First-principles data

* HfTiMoN3 (I4mm): MACE-MPA-0 (machine-learned potential) incompressibility 273 GPa
* ZnTe (F-43m), +1.5% biaxial strain in the (110) plane: PBEsol energy difference ΔE with respect to the unstrained lattice 3.749 meV atom⁻¹, direction-averaged in-plane stress σ_ip (positive for tension) 1.418 GPa
* tetragonal C3Hf2Zr (I4/mmm): WC average volume per atom 12.5 A^3/atom
* NbHf2MoC4 (Cmm2): PBE density of electronic states g(E) within roughly 0.2 eV on either side of the Fermi level 0.729 states/eV per atom
* trigonal Ge11Sn (P3m1): SevenNet-0 (machine-learned potential) enthalpy of formation 0.02 eV/atom
* V2TaTiC4 (P2/c), +1.5% biaxial strain in the (100) plane: PBE (remark: doubtful) energy difference ΔE with respect to the unstrained lattice 8.144 meV atom⁻¹
* RhCo6Ni (Pm): PBEsol density of electronic states g(E) within roughly 0.2 eV on either side of the Fermi level 1.186 states/eV per atom, spin polarisation of the electronic states near the Fermi level -57.72 %, maximum local spin moment 1.710 μ_B
* MoSTe (R3m), at 1 GPa: PBE+D3(BJ) average volume per atom 19.8 A^3/atom
* orthorhombic BiPb11 (Pmm2), +1.6% uniaxial deformation along [001]: PBEsol (remark: doubtful: the k-mesh, or the interpolation on it, may be too coarse) lattice constant a 3.454 Å, b-axis lattice constant 17.06 Å, unit cell dimension c 6.109 Å, avg. NN distance r_NN 3.453 Å, shortest Bi nearest-neighbour distance 3.454 Å, longest Bi bond length in the first coordination shell 3.558 Å
* AsClInLu, two-dimensional structure: PBE+D3(BJ) (remark: doubtful) electron affinity (EA) 3.19 eV
* InGa3Te4 (P3m1), on the lattice of InGa3Se4: PBE+D3(BJ) softest optical mode frequency at q = 0 (negative if unstable) 29.18 cm-1
* 10H-SZn, +1.2% uniaxial deformation along [0001]: Stillinger-Weber (force field) average volume per atom 19.8 A^3/atom [experiment: unstrained SZn (10-layer polytype, P63mc): volume = 19.76 Å³/atom (diffraction)]